When MoTaAlC (space group P6₃mc) is calculated with HSE06, the density of states within about 0.2 eV of the Fermi level is 0.323 states/eV per atom.

We ran BEEF-vdW on K2InBiCl6 (space group R3) (+1.12% shear strain between [11-20] and [0001]) and found that its calculated smallest direct gap is 2.902 eV.

We ran HSE06 on ScAl3O6 (space group P-6m2) and found that its volume is 10.1 Å³/atom.

When Mo₂WH₃ (space group Cmcm) is calculated with PBEsol, the density of states within about 0.4 eV of the Fermi level is 0.438 states/eV per atom, the shear modulus (Hill average) is 164.2 GPa, the Young's modulus (Hill average) is 414.6 GPa, the highest zone-centre vibration of the computed cell is 1089 cm⁻¹, the energy of mixing from WH and MoH in the P63/mmc structure is -1.623 meV/atom and the Poisson's ratio (Hill average) is 0.263.

When InAlS₃ (space group R3m) (+0.75% equibiaxial strain in (0001)) is calculated with vdW-DF2, the energy relative to the unstrained cell is 0.981 meV/atom and the mean in-plane stress, positive in tension is 0.827 GPa.

We ran PBEsol on LuTlSSe (space group P-6m2) and found that its hole mass (harmonic mean over directions) is 0.271 m_e, its shear modulus (Hill average) is 27.85 GPa, its Young's modulus (Hill average) is 70.37 GPa, its elastic constant C11 is 84.03 GPa and its elastic constant C12 is 28.73 GPa.

When BaSrMgP₂ (space group Cmc2₁) is calculated with PBEsol, the transverse speed of sound in a polycrystal is 2.737 km/s and the elastic Debye temperature is 298.8 K.

When SrMgAlNbO₆ (space group F4̄3m) is calculated with AM05, the mean electron mass is 0.39 m_e.

We ran r2SCAN on scandium(III) oxide (space group P6₃/mmc) (remark: without LO-TO splitting) and found that its top optical phonon is 675 cm-1. When Sc2O3 (Ia-3) is measured, the highest zone-centre phonon is 669 cm⁻¹ (powder, Raman).

We ran r2SCAN on BaCaBeSb₂ (space group Cmc2₁) and found that its lattice constant a is 4.557 Å, its lattice constant b is 17.98 Å, its lattice constant c is 7.358 Å, its density is 4.737 g/cm³, its mean distance to the nearest neighbour is 2.914 Å and its shortest distance from Be to its first shell of neighbours is 2.663 Å.

When scheelite LuNbO4 (space group I41/a) is calculated with PBEsol, the mean electronic relative permittivity is 5.042, the long-wavelength refractive index (mean over directions) is 2.245 and the birefringence (extraordinary less ordinary index) is -0.078.

When Zr₂VAlN₂ (space group Imm2) is calculated with PBEsol (remark: doubtful: the average over energy may be far from the value at the Fermi level itself, and can even change the other way), the density of states within about 0.2 eV of the Fermi level is 0.643 states/eV per atom.